{"compound": "Ir16NiPt", "space_group": "C2/m", "method": "r2SCAN meta-GGA", "cell volume per atom [Å3/atom]": 14.1}
{"compound": "TaAlN2", "space_group": "P3m1", "method": "DFT (PBEsol)", "cell volume per atom [Å3/atom]": 11.8}
{"compound": "CsHBr2", "space_group": "I4/mcm", "method": "DFT (PBEsol)", "cell volume per atom [Å3/atom]": 33.5}
{"compound": "BaAuAgGe2", "space_group": "I-4m2", "method": "DFT (PBEsol)", "cell volume per atom [Å3/atom]": 22.1}
{"compound": "Fe2AlSi", "space_group": "P4/mmm", "method": "DFT (PBEsol)", "cell volume per atom [Å3/atom]": 10.8}
{"compound": "Ca4Ir", "space_group": "I4_1/amd", "method": "r2SCAN meta-GGA", "cell volume per atom [Å3/atom]": 33.6}
{"compound": "CoBr2", "space_group": "P-3m1", "method": "r2SCAN+rVV10", "cell volume per atom [Å3/atom]": 24.3}
{"compound": "La2Sb", "space_group": "I4/mmm", "method": "r2SCAN meta-GGA", "cell volume per atom [Å3/atom]": 33.0, "observed": "volume = 32.32 Å³/atom (diffraction)"}
{"compound": "Cd2GePbAs4", "space_group": "Fmm2", "method": "r2SCAN meta-GGA", "cell volume per atom [Å3/atom]": 27.6}
{"compound": "TaTiCo3Ru3", "space_group": "Pm", "method": "DFT (PBEsol)", "cell volume per atom [Å3/atom]": 12.8}
{"compound": "Ni3Si", "space_group": "Pm-3m", "method": "PET-OMat-S (machine-learned potential)", "cell volume per atom [Å3/atom]": 10.7}
{"compound": "La3Y5Ge3Se5", "space_group": "Cm", "method": "DFT (PBEsol)", "cell volume per atom [Å3/atom]": 25.6}